Computed values

(010)-oriented CaMgAuIn surface (space group #36), 5.2 Å film / r²SCAN / density of states within about 0.2 eV of the Fermi level: 0.682 states/eV per atom
ordered Na0.625Li0.375 (space group #229), point defect Bi(Na) (next to 8 Na), 1 in 20 / PBEsol (remark: doubtful) / substitution energy: -1.16 eV
rhombohedral KNbO3 (space group R3m), Zn substituting for Nb, 1 in 7 / PBEsol / theoretical widest gap near the Fermi level: 2.453 eV / theoretical gap between filled and empty levels: 0.000 eV
SnSi7C2Ge6 (space group #44), neutral point defect O(i), 32-atom cell, from the pure elements / PBEsol / formation energy: -3.22 eV
Ga3Al4BN8 (space group #8), neutral point defect V(Al) (site 3 of 3), 32-atom cell / LDA (remark: doubtful: the cell, or its vacuum, may be too small for this result) / net spin moment of the cell: 0.998 μB / largest spin moment on one atom: 0.309 μB
TiNbGe (space group #139) / LDA / density of states within about 0.2 eV of the Fermi level: 0.561 states/eV per atom
TiSbTe (space group #12), neutral point defect Sb(Ti), 30-atom cell / r²SCAN / mean outward shift of the defect site's first shell of neighbours: 0.128 Å / largest shift of a host atom: 0.217 Å
chalcopyrite MgSnSb2 / LDA (remark: doubtful: it includes the strain energy of another functional's geometry) / formation energy: -0.10 eV per atom
Zr2AgIn (space group #139), point defect Ga(In), 1 in 8 / PBEsol / substitution energy: -0.30 eV
CaPt2Au4 (space group #139) / r²SCAN / density of states within about 0.4 eV of the Fermi level: 0.395 states/eV per atom / shear modulus (Hill average): 38.13 GPa / Young's modulus (Hill average): 105.2 GPa / elastic constant C11: 184.6 GPa / elastic constant C12: 144.8 GPa / elastic constant C13: 104.2 GPa
Ba2Sr2Zn3F14 (space group #143) / B3PW91 (remark: doubtful: it includes the strain energy of another functional's geometry) / energy of mixing from Sr4Zn3F14 and Ba4Zn3F14 in the P-62m structure: 3.322 meV/atom
(010)-oriented ordered InP0.25As0.75 surface (space group #8), 6.4 Å film / PBEsol / theoretical band gap: 0.40 eV
β-SrCN2 (space group R-3m) / r²SCAN / volume: 17.2 Å³ per atom; vs experiment: volume = 17.12 Å³/atom (293 K, diffraction)
ZnGeO3 (space group #72) / PBEsol / electron effective mass: 0.31 electron masses
(11-20)-oriented CdZn2S2Te surface (space group #156), 8.1 Å film / HISS / theoretical smallest direct gap: 2.801 eV
normal spinel MgAl2O4 / DSH / theoretical widest gap near the Fermi level: 9.206 eV / theoretical gap between filled and empty levels: 9.206 eV